Computed values

| Formula | Space group | Case | Functional | Remark | Result | measured |
|---|---|---|---|---|---|---|
| AuCu3-type ScGa₃ | - | - | r2SCAN | - | net magnetic moment 0.0 μB per atom | - |
| trigonal bismuth phosphate | - | (11-20) slab | r2SCAN+rVV10 | - | surface energy 0.8 J/m² | - |
| Zr₆O₂N | No. 162 | - | r2SCAN | - | formation energy -1.7 eV per atom | - |
| Ca₈NbMo₁₅O₃₂ | No. 12 | - | r2SCAN+U | - | largest atomic moment 1.77 μB; magnetisation 0.11 T | - |
| cuprostibite (dicopper antimonide) | - | - | r2SCAN | - | density 8.53 g/cm³; energy above competing phases 31 meV/atom; cohesive energy 3.41 eV/atom; states at Fermi level 0.27 per eV per atom | density = 8.42 g/cm³ (cuprostibite, calculated from cell, natural mineral, X-ray) |
| YMgCo₂Ni₂ | No. 44 | - | PBEsol | - | density 7.03 g/cm³; energy above competing phases 21 meV/atom; states at Fermi level 0.95 per eV per atom | - |
| SrAu₁₀Zn₂ | No. 69 | (021) slab | r2SCAN | - | surface energy 0.9 J/m² | - |
| ErAsSe | Pnma | - | r2SCAN | - | formation energy -1.6 eV per atom | - |
| ScCu₂Zn | No. 194 | - | r2SCAN | - | net magnetic moment 0.0 μB per atom | - |
| Sr₂₄MgIr₇O₄₈ | No. 2 | - | r2SCAN | - | density 6.22 g/cm³; energy above competing phases 41 meV/atom; cohesive energy 5.17 eV/atom | - |
| Y₂O₂Te (yttrium oxytelluride) | No. 139 | - | r2SCAN | no self-trapped carrier was found | electron self-trapping energy 0.00 eV; self-trapping energy of an electron on a metal or metalloid 0.00 eV | - |
| cubic lanthana | No. 206 | - | r2SCAN+rVV10 | - | density 5.93 g/cm³; energy above competing phases 23 meV/atom; cohesive energy 7.12 eV/atom | density = 5.898 g/cm³ (cubic); La2O3 (P-3m1): cohesive energy = 6.98 eV per atom (atomization enthalpy at 298 K, from measured heats, thermochemical cycle) |
| ZrNbN₂ | No. 123 | - | r2SCAN+rVV10 | - | formation energy -1.6 eV per atom | - |
| CuGe₂As₃ | No. 9 | - | r2SCAN | - | adsorption energy of OOH by r2SCAN 2.96 eV | - |
| Cu₂MgSiTeSe₃ | No. 31 | - | r2SCAN+rVV10 | - | volume 23 Å³ per atom | - |
| Sn₅Te₆ | No. 12 | (110) slab | r2SCAN+rVV10 | - | work function 4.7 eV | - |
| Ba2Ge5Si3O18 | P-6 | - | HSE06 | - | bulk modulus in HSE06 123 GPa; shear modulus in HSE06 61 GPa; Young's modulus in HSE06 157 GPa | - |
| Co₈Al₁₆O | No. 216 | without spin polarization | r2SCAN | - | density 4.70 g/cm³; cohesive energy 4.27 eV/atom; states at Fermi level 0.299 per eV per atom | - |
| AlGeSe₃ | No. 162 | - | r2SCAN+D4 | - | density 4.73 g/cm³; energy above competing phases 12 meV/atom | - |
| alpha-bismuth(III) oxide | No. 14 | (010) slab | r2SCAN+rVV10 | - | semilocal electron affinity 2.56 eV; semilocal ionisation energy 5.20 eV | - |
| double perovskite Ca₂FeSbO₆ | - | (012) slab | r2SCAN+U | - | surface energy 1.5 J/m² | - |
| Cu₁₆Fe₇InSn₈Se₃₂ | No. 121 | - | r2SCAN | - | formation energy -0.4 eV per atom | - |
| B2 nickel monoaluminide | - | (110) slab, slab: large | RPBE | - | adsorption energy of Cl by RPBE -0.67 eV; adsorption energy of OH by RPBE -0.29 eV; adsorption energy of Cl less that of OH by RPBE -0.379 eV | - |
| Ba3GeO | Pnma | - | HSE06 | - | calculated band gap 0.6 eV | optical gap = 0.58 eV (at an unstated temperature, by diffuse reflectance, on a polycrystal) |